cubic K4Si23 [Pm-3n, cubic] by r2SCAN+D4 → unit-cell parameter a 10.262 angstrom; vs observed: a = 10.275 Å (clathrate I)
EuBiW2O9 [Pnma] by PBE0 → volume 14 Å³/atom; vs observed: volume = 13.99 Å³/atom (293 K, diffraction)